formula, symmetry, case, functional, remark, result, measured
Au, Fm-3m, -, EAM (force field), -, longitudinal speed of sound in a polycrystal 3.253 km/s; transverse speed of sound in a polycrystal 1.196 km/s; elastic Debye temperature 157.2 K, "longitudinal speed of sound = 3280 m/s, transverse speed of sound = 1200 m/s (293 K, hard drawn), Debye temperature = 175 K (Bloch-Grüneisen fit to resistivity)"
InGaS₃, C2/m, -, GGA-PBEsol, doubtful: the gap is so narrow that the bands may be inverted, mean electron mass 0.08 electron masses, -
27R-SiC, -, -2.4% uniaxial strain along [1-100], GGA-PBE, -, computed smallest direct gap 3.125 eV, "unstrained SiC (cubic, F-43m): smallest direct gap = 6.0 eV (300 K)"
rutile GeO2, P42/mnm, +0.8% biaxial strain in the (001) plane, MACE-MPA-0 (machine-learned potential), -, "energy relative to the unstrained cell 1.212 meV/atom; mean in-plane stress, positive in tension 2.429 GPa", -
In₂SeS, -, 2D form, PBEsol+D3(BJ)-ATM+SOC, without LO-TO splitting, top optical phonon 281 cm⁻¹, -
LiSbSe2, R-3m, -, GGA-PBEsol, -, hole mass (harmonic mean over directions) 0.700 m_e; shear modulus (Hill average) 26.40 GPa; Young's modulus (Hill average) 65.80 GPa; elastic constant C11 90.28 GPa; elastic constant C12 26.94 GPa, -
ReMo₃S₈, Imm2, -, GFN1-xTB (tight binding), doubtful: it relaxed to a cell whose proportions differ from the given one's by over 8%, volume 18 Å³ per atom, -
NiBr₂, -, 2D form, r²SCAN, -, mean in-plane Young's modulus of the sheet 50.30 N/m; largest spin moment on one atom 1.542 μB, -
BaS, P6₃/mmc, +1.6% uniaxial strain along [1-100], HSE06@PBE, -, computed smallest direct gap 3.344 eV, "unstrained BaS (NaCl structure, Fm-3m): smallest direct gap = 3.94 eV (2 K, at X)"
LaYAl₂O₆, I4̄2m, +1% uniaxial strain along [001], HSE06@PBE, -, computed smallest direct gap 5.379 eV, -
BaMg₂Bi₂, P3̄m1, "+3% biaxial strain in the (0001) plane, other dimensions held", PET-OMAD-S+D3(BJ) (machine-learned potential), -, "energy relative to the unstrained cell 15.13 meV/atom; mean in-plane stress, positive in tension 2.349 GPa", -
fluorite-type LaH₂, -, -, optB88-vdW, without LO-TO splitting, top optical phonon 966 cm⁻¹, -
In2PAs, R3m, +2% uniaxial strain along [11-20], MACE-MPA-0 (machine-learned potential), -, volume 28 Å³ per atom, -
RuNbO₄, Cmmm, at 5 GPa, WC, -, net moment 0.1 μB per atom, -
TiF₂Cl₂, Cmmm, +0.5% biaxial strain in the (010) plane, rev-vdW-DF2, doubtful, hole mass (harmonic mean over directions) 1.508 m_e, -
KSn₂Br₅, I4/mcm, -, GGA-PBE, doubtful, mean electron mass 0.42 electron masses, -
CsBaI3, Pm-3m, on the lattice of CsPbI3, HSE06@PBE, -, computed band gap 4.5 eV, -
InGa2AlO6, R3, -, PBE+D3, doubtful, hole mass (harmonic mean over directions) 1.648 m_e, -
Sr₃Ca₃Au₂Hg₂, Amm2, -, PBE+D3, doubtful, density of states within about 0.2 eV of the Fermi level 0.561 states/eV per atom, -
Ga₄PAs₃, Pc, "+3% biaxial strain in the (010) plane, other dimensions held", GFN1-xTB (tight binding), -, "energy relative to the unstrained cell 17.47 meV/atom; mean in-plane stress, positive in tension 3.685 GPa", -
V3Hf2Ta3C8, Pm, -, GGA-PBEsol, doubtful: it includes the strain energy of another functional's geometry, energy of formation -0.6 eV per atom, -
Mo₅B₂Si, I4/mcm, at 10 GPa, PET-OMat-S (machine-learned potential), -, volume 12 Å³ per atom, Mo5B2Si (I4/mcm) at ambient pressure: volume = 12.47 Å³/atom (diffraction)
Al2SeS, -, "sheet, +1% biaxial strain in its plane", MACE-MPA-0 (machine-learned potential), -, "energy relative to the unstrained cell 1.804 meV/atom; mean in-plane stress, positive in tension 0.948 N/m", -
Pb₂SeTe, R3̄m, -, optB88-vdW, -, computed band gap 0.6 eV, "PbSe0.5Te0.5 (alloy, Fm-3m): band gap = 0.3 eV (300 K, optical gap)"